{"compound": "HfTiAg2", "space_group": "No. 99", "method": "HSE12s", "density of states within about 0.2 eV of the Fermi level [states/eV per atom]": 0.482, "mean Fermi velocity [10⁵ m/s]": 4.641}
{"compound": "Sr2IrAgC", "space_group": "No. 123", "method": "MACE-MPA-0 (machine-learned potential)", "bulk modulus [GPa]": 59}
{"compound": "LaRuCoAs2", "space_group": "No. 119", "system": "on the lattice of SrRuCoAs2", "method": "HSE06 hybrid DFT", "density of states within about 0.2 eV of the Fermi level [states/eV per atom]": 0.309}
{"compound": "Y4Fe4BC3", "space_group": "I4mm", "method": "r²SCAN+rVV10", "calculated band gap [eV]": 0.0}
{"compound": "MnRh2Al3", "space_group": "No. 123", "system": "-0.75% biaxial strain in the (001) plane", "method": "optB88-vdW", "density of states within about 0.2 eV of the Fermi level [states/eV per atom]": 0.323, "spin polarisation near the Fermi level [%]": -7.02, "largest spin moment on one atom [μB]": 2.350}
{"compound": "Ba2TiOS3", "space_group": "Immm", "method": "DFT (PBEsol)", "remark": "doubtful", "mean electronic relative permittivity": 8.590, "long-wavelength refractive index (mean over directions)": 2.931}
{"compound": "CaMgF4", "space_group": "No. 88", "method": "HSE06+BSE", "binding energy of the lowest direct exciton [eV]": 1.379, "energy of the lowest bright exciton [eV]": 7.990, "refractive index at 589 nm with excitons": 1.466}
{"compound": "CoPt8", "space_group": "I4/mmm", "system": "at 15 GPa", "method": "DFT-LDA", "net moment [μB/atom]": 0.4}
{"compound": "InGaAlP3", "space_group": "No. 44", "method": "LMBJ", "hole mass (harmonic mean over directions) [m_e]": 0.335}
{"compound": "C38-type manganese aluminum germanide", "method": "r2SCAN meta-GGA", "calculated band gap [eV]": 0.0, "measured": "band gap 0 eV (metallic, no gap)"}
{"compound": "Mg3Ti2", "space_group": "No. 166", "method": "r2SCAN meta-GGA", "lowest optical phonon at the zone centre (negative if imaginary) [cm⁻¹]": 70.13}
{"compound": "WS3 (tungsten(VI) sulfide)", "space_group": "No. 204", "method": "PET-OMAD-S (machine-learned potential)", "lowest optical phonon at the zone centre (negative if imaginary) [cm⁻¹]": 36.34}
{"compound": "Sn2BiSbTe5", "space_group": "R3m", "method": "rVV10", "elastic constant C44 [GPa]": 9.94, "Poisson's ratio (Hill average)": 0.321}
{"compound": "Bi4Se3O4", "space_group": "Amm2", "method": "r2SCAN meta-GGA", "mean electron mass [m_e]": 0.44}
{"compound": "SrBiAsO6", "space_group": "No. 149", "system": "+2.4% biaxial strain in the (0001) plane, other dimensions held", "method": "DFT (PBEsol)", "lowest optical phonon at the zone centre (negative if imaginary) [cm⁻¹]": 107.1}
{"compound": "NiCuPb2", "space_group": "No. 164", "method": "HSE06 hybrid DFT", "volume [Å³/atom]": 20}